Task: estimate the PBEsol result for ordered Sc₀.₆In₀.₄N [I4/mmm].
Answer: formation energy -1.14 eV per atom

Q: What does PET-MAD-S 1.6 (machine-learned potential) give for a nanosheet of tin tungsten molybdenum sulfide Sn₂W₂MoS₁₀?
A: The formation energy is -0.52 eV per atom.

Q: What does r2SCAN give for ordered Ta₀.₆Nb₀.₄C [C2/m]?
A: The formation energy is -0.72 eV per atom.

Q: What does MACE-MPA-0 (machine-learned potential) give for ordered ZnSe₀.₅Te₀.₅ [P3m1]?
A: The formation energy is -0.58 eV per atom.

In the lab, Si3N4 (P63/m) shows a formation enthalpy of -828 kJ/mol, or -1.226 eV/atom (powder, 298.15 K, fluorine combustion calorimetry).
Q: What does PET-OMat-S+D3(BJ) (machine-learned potential) give for β-trisilicon tetranitride [P6₃/m]?
A: The formation energy is -1.28 eV per atom.

Q: What does PBEsol+D3 give for Cs2SrPbCl6 [P4/mmm]?
A: The formation energy is -2.24 eV per atom.

Task: estimate the PBE+D3(BJ) result for ordered Mg₀.₅Zn₀.₅O [Cm] (Cm ordering, 50% unlike pairs) (remark: doubtful: it includes the strain energy of another functional's geometry).
Answer: formation energy -2.07 eV per atom

Q: What does PBE give for ordered Hf₀.₅Ti₀.₅Ge [Pmma] (remark: doubtful: it includes the strain energy of another functional's geometry)?
A: The formation energy is -0.43 eV per atom.